Simulation summary

## cadmium aluminum bismuth oxide Cd2AlBiO6 (R3, #146), in the unit cell of Mg2AlBiO6
HSE06 results
calculated bandgap energy: 2.64 eV

## TeO2 (Fdd2, #43), under uniaxial strain of +1% in the [010] direction
SOGGA results
remark: doubtful: it relaxed to a cell whose proportions differ from the given one's by over 8%
calculated bandgap energy: 3.36 eV
experimental value: unstrained TeO2 (α, P41212): optical gap = 3.75 eV

## Sr-Ag-Ni-Zn compound SrAgNiZn (R3m, #160)
HISS+SOC results
calculated bandgap energy: 0.00 eV

## Na-Au compound NaAu (Cmcm, #63)
PBEsol results
calculated bandgap energy: 0.00 eV

## ordered Mg0.5Cd0.25Zn0.25Te (Cm, #8), under uniaxial strain of -0.75% in the [010] direction
AM05 results
calculated bandgap energy: 1.38 eV

## vanadium boride VB2 (R-3m, #166), in the unit cell of WB2
HSE06 results
calculated bandgap energy: 0.00 eV
experimental value: unstrained VB2 (P6/mmm): band gap = 0 eV (a metal, no gap)

## Ga2TeSSe (Cc, #9)
revTPSS results
calculated bandgap energy: 1.79 eV

## cadmium mercury zinc telluride CdHgZnTe3 (Imm2, #44)
HSE06 results
calculated bandgap energy: 1.07 eV

## ordered Sn0.125Si0.875 (P-4m2, #115), +1.2% biaxial strain parallel to (001)
rSCAN results
calculated bandgap energy: 0.40 eV

## strontium cadmium fluoride SrCd2F6 (P-31m, #162)
evGW0@r2SCAN results
calculated bandgap energy: 7.90 eV

## TiIrCoAl (F-43m), on the lattice of HfIrCoAl
HSE06 results
calculated bandgap energy: 0.00 eV

## BiLi2SbS4 (P2/m, #10)
HISS+SOC results
calculated bandgap energy: 1.49 eV